First-principles data

Compound & Space group & System & measured & Functional & Remark & V/N [Å³ per atom] \\
\hline
Mg$_{2}$TiO$_{4}$ & Imma & under 8 GPa & - & PBEsol & - & 10.2 \\
ordered Cs$_{0.25}$K$_{0.25}$Na$_{0.5}$MgBi & I4mm & - & - & HSE06 & - & 34.5 \\
MoMnFeZn & F-43m & -4.5% biaxial strain in the (001) plane & - & LDA & doubtful & 11.6 \\
Na$_{3}$SbO$_{4}$ & I$\bar{4}$3m & - & Na3SbO4 (P2/c): volume = 12.21 Å³/atom (diffraction) & PBEsol & - & 13.5 \\
MgVF$_{6}$ & C2/m & (100) plane strained biaxially by +1% & - & PBEsol & - & 13.7 \\
CdI3 & C2 & +2.4% biaxial strain in the (100) plane & - & r2SCAN & - & 47.6 \\
Ga8As3Sb5 & R3m & - & - & PBEsol & - & 26.4 \\
KLaSn$_{2}$O$_{6}$ & P4/mmm & uniaxial strain ε = -1.2% along [100] & - & PBEsol & - & 13.3 \\
Mg2Y3 & P4/mmm & at 3 GPa & - & PBEsol & - & 25.8 \\
LaO$_{2}$ & I4$_{1}$/amd & - & - & WC & - & 20.6 \\
AgFeBr$_{2}$I$_{2}$ & C2 & - & - & r2SCAN & - & 36.8 \\
ordered Cd$_{0.8}$Zn$_{0.2}$Se & I$\bar{4}$ & - & - & r2SCAN & - & 27.5 \\
La$_{6}$SbPO$_{6}$ & Cm & - & - & PBEsol & - & 20.8 \\
Sr$_{2}$PtCu & P6$_{3}$/mmc & (0001) plane strained biaxially by -3% & - & r2SCAN & - & 30.8 \\
Nb$_{5}$W$_{2}$ & I4/mmm & - & - & r2SCAN & - & 17.3 \\
TaMo$_{2}$ & P6$_{3}$/mmc & - & - & r2SCAN & - & 17.0 \\
TiRuNi$_{3}$Al$_{3}$ & Amm2 & - & - & r2SCAN & - & 12.6 \\
Zn$_{2}$CdSe$_{3}$ & Cmc2$_{1}$ & - & - & LDA & - & 23.9 \\
ordered In$_{0.25}$Ga$_{0.75}$Sb$_{0.75}$As$_{0.25}$ & R3m & uniaxial strain ε = -3% along [11$\bar{2}$0] & - & PET-OMat-S (machine-learned potential) & - & 29.4 \\
B2 LuZn & Pm$\bar{3}$m & - & volume = 21.27 Å³/atom (diffraction) & rev-vdW-DF2 & - & 20.8 \\
CrSn2 & P6222 & -0.75% biaxial strain in the (0001) plane & unstrained CrSn2 (Fddd): volume = 19.68 Å³/atom (diffraction) & PBEsol & - & 19.4 \\
C$_{8}$H$_{12}$O$_{4}$ & P$\bar{1}$ & under 4 GPa & C8H12O4 (P-1) at ambient pressure: volume = 8.54 Å³/atom (298 K, diffraction) & r²SCAN+D3(BJ) & - & 6.9 \\
AsSe & P2$_{1}$/c & under 6 GPa & AsSe (P21/c) at ambient pressure: volume = 26.61 Å³/atom (diffraction) & PET-OMAD-S+D3(BJ) (machine-learned potential) & - & 19.6 \\
HfZrNi$_{2}$Au & Cmmm & (001) plane strained biaxially by +2% & - & BEEF-vdW & - & 16.9 \\
Zr3Pd5 & P4/mmm & - & - & PET-OMAD-S (machine-learned potential) & - & 17.1 \\
YLuN2 & P-3m1 & at 4 GPa & - & optB88-vdW & - & 13.7 \\
TiCu$_{6}$Al & Pmm2 & - & - & PBEsol & - & 12.2 \\
ordered Ga$_{0.5}$Al$_{0.5}$Se$_{0.75}$S$_{0.25}$ & P3m1 & under 3 GPa & - & rev-vdW-DF2 & - & 22.4 \\
WCrSi$_{4}$C$_{6}$ & P3m1 & (0001) plane strained biaxially by +1.6% & - & SevenNet-l3i5 (machine-learned potential) & - & 11.2 \\
ordered Pb$_{3}$Cd$_{2}$Se$_{2}$Te$_{0.5}$S$_{2.5}$ & Pm & - & - & r2SCAN & - & 25.9 \\
CaLaSn$_{4}$ & F$\bar{4}$3m & - & - & mBEEF & - & 28.3 \\
CoNi5Te8 & F-43m & - & - & r2SCAN & - & 21.4 \\